At the DFT-HSE06 level, Rb5CuAs2 (R-3m) shows a formation energy per atom of -0.34 eV per atom.
According to vdW-DF2, hexagonal Au2 Sb1 Sn1 (P-6m2, no. 187) (remark: doubtful) has an average Fermi velocity of 6.824 10⁵ m/s.
At the DFT-r2SCAN level, trigonal Ga5 In1 P2 Sb4 (P3m1, no. 156) (biaxially strained by +1.5% in the (0001) plane, cell otherwise fixed) shows a strain energy Es of 4.822 meV atom⁻¹ and a half-trace of the in-plane stress tensor (compression negative) of 1.959 GPa.
According to HSE06+BSE, orthorhombic IF5 (iodine(V) fluoride) (Cmc21, no. 36) (biaxially strained by +3% in the (001) plane) has a binding energy of the first direct exciton of 3.011 eV, a lowest optically allowed excitonic transition energy of 3.592 eV and a 589 nm refractive index with excitonic contributions included of 1.591.
According to DFT-HSE06, monteponite (cadmium monoxide) (biaxially strained by +2% in the (110) plane) has a mean atomic volume of 13.3 Å^3/atom. In the lab, unstrained CdO (Fm-3m) shows a volume of 12.95 Å³/atom (diffraction).
According to DFT-r2SCAN, monoclinic Mg1 Mn2 S2 Se4 Zn3 (Cm, no. 8) has a mean atomic volume of 23.1 Å^3/atom.
At the DFT-r2SCAN level, tetragonal MgGeAs2 (magnesium germanium diarsenide) (I-42d, no. 122) (at 2 gigapascals) shows an electron effective mass of 0.12 mₑ.
According to DFT-r2SCAN, trigonal Cs2MnF6 (caesium hexafluoromanganate(IV)) (P-3m1, no. 164) (biaxially strained by -1% in the (0001) plane) has a largest local spin magnetic moment μ_spin of 2.779 μB.
According to HSEsol, Tl2ZnF4 (I4/mmm) (-1% biaxial strain in the (001) plane) has a strong-absorption onset (α = 10 μm⁻¹) of 4.941 eV, a power reflection coefficient at 589 nm of 9.142 %, a 589 nm refractive index of 1.867, a 589 nm extinction coefficient of 0.000, a 193 nm refractive index of 1.882 and a 193 nm extinction coefficient of 1.139.
According to WC, orthorhombic Al1 Pt3 (Cmmm, no. 65) has a calculated Eg of 0.00 eV.
At the PET-OMat-S (machine-learned potential) level, AlTaNi2 (P4/mmm) shows a B0 of 180 GPa.
According to DFT (LDA), Co7Pt (Fm-3m) (+3% biaxial strain in the (001) plane) has a magnetic moment per atom of 1.47 Bohr magnetons per atom.
According to PET-OMAD-S (machine-learned potential), cubic As1 Zn4 (Pm-3m, no. 221) has a lowest zone-centre optic mode frequency (negative when imaginary) of -97.34 cm⁻¹.
At the SCAN+rVV10 level, CdCl2-type cobaltous chloride (R-3m, no. 166) shows a largest local spin magnetic moment μ_spin of 2.634 μB. In the lab, it shows an ordered moment of 3 μB (for Co, by neutron diffraction).
At the DFT-PBEsol level, tetragonal Fe6 Ga1 In1 (P4/mmm, no. 123) (lattice fixed to that of Fe6GaAl) shows a mean density of states in a window of roughly ±0.2 eV centred on EF of 0.564 states/eV per atom, a spin polarization near the Fermi level of -0.82 %, a modulus of rigidity (Hill average) of 80.46 GPa, a Young's modulus (Voigt–Reuss–Hill average) of 216.6 GPa, an elastic stiffness constant C11 of 273.5 GPa and an elastic stiffness constant C12 of 220.8 GPa.
At the rev-vdW-DF2 level, cubic Al12 Nb1 Ta3 (Im-3m, no. 229) shows a mean atomic volume of 15.9 Å^3/atom.
According to Stillinger-Weber (force field), rhombohedral Cd2 S1 Se4 Zn3 (R3m, no. 160) has a mean atomic volume of 24.1 Å^3/atom.
At the DFT-HSE06 level, Pb2FeNbO6 (Fm-3m) (+2.4% uniaxial strain along [110], other dimensions held) (remark: not the ground state; doubtful: two programs disagree under PBEsol) shows a calculated Eg of 2.48 eV. When unstrained PbFe0.5Nb0.5O3 (perovskite, Cm) is measured, the band gap is 2.67 eV (ceramic).
At the TM level, monoclinic Ge3 Sn4 (C2/m, no. 12) (remark: doubtful: the average over energy may be far from the value at the Fermi level itself, and can even change the other way) shows a mean density of states in a window of roughly ±0.2 eV centred on EF of 0.465 states/eV per atom.
At the PET-OMat-S (machine-learned potential) level, tetragonal Cu2 Pb1 S4 Zn1 (I-42m, no. 121) shows a formation energy per atom of -0.37 eV per atom.
At the DFT-HSE06 level, thoreaulite (Ta2SnO6) (biaxially strained by -1.5% in the (010) plane) shows a lattice constant a of 17.02 Å, a unit-cell edge length b of 4.927 Å, a c lattice constant of 5.483 Å, a calculated density of 8.335 g/cm³, an average nearest-neighbor distance of 1.927 Å and a minimum first-shell coordination distance d_min of O of 1.864 Å.
At the HSEsol level, orthorhombic C2 Mn1 Y1 (Cmcm, no. 63) (moments aligned in the same direction) shows a calculated Eg of 0.00 eV.
At the MGGAC level, monoclinic Bi1 Cl6 Cr1 (C2, no. 5) (lattice fixed to that of BiCrBr6) (remark: doubtful) shows a reciprocal of the direction-averaged inverse hole effective mass of 4.712 mₑ.
At the PET-OMat-S (machine-learned potential) level, rhombohedral Mg1 O6 Pb1 V1 Zn1 (R3, no. 146) shows a B0 of 89 GPa.
According to DFT-r2SCAN, wurtzite-stannite MgCu2SiSe4 (biaxially strained by +3% in the (010) plane) has a calculated smallest direct gap of 1.163 eV.
At the DFT-r2SCAN level, trigonal Cu1 I1 O6 Sr1 (P-31c, no. 163) (biaxially strained by -2% in the (0001) plane) shows a strain energy Es of 8.592 meV atom⁻¹ and a half-trace of the in-plane stress tensor (compression negative) of -4.895 GPa.
At the PET-MAD-S 1.6+D3(BJ) (machine-learned potential) level, monoclinic Li3VO4 (trilithium vanadate) (P2/c, no. 13) (-2% [010] uniaxial strain) shows a mean atomic volume of 8.1 Å^3/atom. When unstrained Li3VO4 (Pmn21) is measured, the volume is 10.65 Å³/atom (diffraction).
At the DFT (LDA) level, hexagonal Au1 Bi1 In1 Ni3 (P-6m2, no. 187) shows a mean atomic volume of 15.8 Å^3/atom.
According to MS-PBEl, tetragonal Ag1 Al3 Bi2 Se2 (P-4m2, no. 115) (at 2 gigapascals) (remark: doubtful: the gap is so narrow that the bands may be crossed or inverted) has a calculated smallest direct gap of 0.098 eV.
According to rev-vdW-DF2, tetragonal Lu1 Mn2 Sn2 (I4/mmm, no. 139) (biaxially strained by -4.5% in the (100) plane) (remark: not the ground state) has a magnetic moment per atom of 0.00 Bohr magnetons per atom.
At the DFT-r2SCAN level, cubic Cu4 Li1 Zr1 (F-43m, no. 216) shows a formation energy per atom of -0.11 eV per atom.
According to PBEsol0, inverse perovskite Sr3GeO (Pnma, no. 62) (+2.4% [010] uniaxial strain) (remark: doubtful: the k-mesh, or the interpolation on it, may be too coarse) has a calculated smallest direct gap of 1.351 eV.